compound; symmetry; system; expt.; functional; remark; result
hexagonal YPt4In4; P63/mmc, #194; -; -; r2SCAN; -; volume 20.1 Å^3/atom
trigonal Na2Ba2V3F12; P-3, #147; -; -; r2SCAN+U; -; formation energy -3.31 eV/atom
triclinic iron tetrafluoride; P1, #1; -; -; r2SCAN+U; -; "density ρ 3.50 g cm⁻³; decomposition energy (negative if stable) 71 meV atom⁻¹"
rhombohedral K3P7; R3m, #160; start: HSE06; -; G0W0 from HSE06; -; "smallest direct quasiparticle gap from G0W0 on top of HSE06 3.88 eV; difference between the lowest direct and fundamental band gaps (E_dir − Eg) from G₀W₀ on top of HSE06 0.14 eV"
tetragonal Y2CoIn8; P4/mmm, #123; -; -; r2SCAN; -; formation energy -0.39 eV/atom
cubic K2WTcO6; Fm-3m, #225; -; -; r2SCAN+rVV10; -; "density ρ 6.32 g cm⁻³; energy of cohesion 5.60 eV/atom; N(EF) 0.085 per eV per atom"
orthorhombic TiTa2CAs; Cmcm, #63; -; -; r2SCAN; -; formation energy -0.77 eV/atom
Rb2CuInBr6; Fm-3m; -; -; HSE06; -; theoretical band gap 0.47 eV
monoclinic NaNO; C2/m, #12; -; NaNO (phase not stated): density = 2.466 g/cm³ (303 K); HSE06; -; "theoretical Eg (direct) 4.06 eV; density ρ 2.46 g cm⁻³; decomposition energy (negative if stable) 105 meV atom⁻¹"
monoclinic Ga2Al4O9; C2/m, #12; -; -; r2SCAN; -; "density ρ 4.48 g cm⁻³; decomposition energy (negative if stable) 9 meV atom⁻¹; energy of cohesion 5.93 eV/atom"
rhombohedral Mn2FeSbO6; R3, #146; -; Mn2FeSbO6 (ilmenite type, R-3): density = 5.63 g/cm³; r2SCAN+rVV10; -; "density ρ 5.73 g cm⁻³; decomposition energy (negative if stable) 22 meV atom⁻¹; energy of cohesion 5.01 eV/atom"
monoclinic thallium metaborate; P21, #4; -; -; r2SCAN+rVV10; -; formation energy -1.93 eV/atom
Fe3O4; Cmc21; -; Fe3O4 (Fd-3m): volume = 10.53 Å³/atom (8 K, diffraction); r2SCAN+U; -; volume 9.9 Å^3/atom
zinc-blende BeSe; F-43m; -; smallest direct gap = 5.5 eV (zincblende, direct gap at zone centre); r2SCAN+rVV10; -; theoretical Eg (direct) 5.05 eV
orthorhombic Y2SnSe5; Pbam, #55; -; -; r2SCAN+rVV10; -; volume 23.8 Å^3/atom
rhombohedral Th3NpO8; R-3m, #166; -; -; r2SCAN; the magnetic order is undecided; net magnetization 0.25 μB per atom
beta-zirconium nitride chloride; -; -; -; r2SCAN+rVV10; -; "density ρ 4.50 g cm⁻³; decomposition energy (negative if stable) -194 meV atom⁻¹; energy of cohesion 6.22 eV/atom"
fergusonite YNbO4; C2/c; -; -; r2SCAN+U; -; formation energy -3.56 eV/atom
trigonal calcium carbonate; P3221, #154; -; "CaCO3 (R-3c): cohesive energy = 2849.3 kJ/mol (298.15 K, enthalpy of atomisation at 298 K); CaCO3 (calcite, R-3c): density = 2.71 g/cm³ (298 K)"; r2SCAN; -; "density ρ 2.81 g cm⁻³; energy of cohesion 6.07 eV/atom"
rhombohedral LuYN2; R-3m, #166; -; -; r2SCAN; -; optical dielectric constant calculated with r2SCAN 10.47
antifluorite potassium telluride; -; -; volume = 45.15 Å³/atom (diffraction); r2SCAN0; -; volume 45.3 Å^3/atom
triclinic CoTiO2(OH)3; P1, #1; -; -; r2SCAN+rVV10; -; volume 8.4 Å^3/atom
orthorhombic BaNiNpN3; Cmcm, #63; -; -; r2SCAN; -; B0 113 GPa
tetragonal CsCo2FeO6; I-42d, #122; -; -; r2SCAN+U; -; net magnetization 0.00 μB per atom